Simulation summary

Crystal & Symmetry & System & experiment & Functional & Remark & Result \\
\hline
ordered La4Sn0.25Si2.75 & P-4 & - & - & r²SCAN & - & formation energy -0.77 eV per atom \\
TaTiC2 & R-3m & - & - & r²SCAN & - & formation energy -0.90 eV per atom \\
zinc blende ZnS & F-43m & - & - & r2SCAN+U, scaled to measurement & - & energy of Mn²⁺'s emission from r2SCAN+U 2.25 eV \\
Zr4MgN3 & P63/mmc & no spin & - & r²SCAN & - & formation energy -1.46 eV per atom \\
La5ZnTe4 & I4/m & - & - & r2SCAN+rVV10 & - & shear modulus 28 GPa; Young's modulus 73 GPa \\
CuIrLi & C2/m & neutral Cu vacancy (V_Cu), Cu-rich & - & r²SCAN & - & formation energy 0.63 eV \\
bixbyite-type diiron trioxide & - & - & Fe2O3 (R-3c): Young's modulus = 228 GPa (298 K); Fe2O3 (hematite, R-3c): shear modulus = 91 GPa (298 K, isotropic average) & r2SCAN+U & - & shear modulus 83 GPa; Young's modulus 219 GPa \\
TaCa2K3O6 & C2/m & - & - & r²SCAN & - & shear modulus 53 GPa; Young's modulus 131 GPa \\
WTiB & C2/m & - & - & r²SCAN & - & density 10.99 g/cm³; energy above competing phases 69 meV/atom; cohesive energy 6.83 eV/atom; states at Fermi level 0.55 per eV per atom \\
Y16PdAl15O48 & P-1 & (011) surface & - & r²SCAN & - & surface energy 1.63 J/m² \\
Bi2O2(SO4) & C2/c & - & - & HSE06 with spin-orbit coupling & - & excess of the least direct gap over the band gap by HSE06 with spin-orbit coupling 0.54 eV; narrowing of HSE06's band gap by spin-orbit coupling 0.66 eV \\
SmCsSiS4 & P212121 & - & - & HSE06 & 4f levels left out & calculated band gap 3.89 eV \\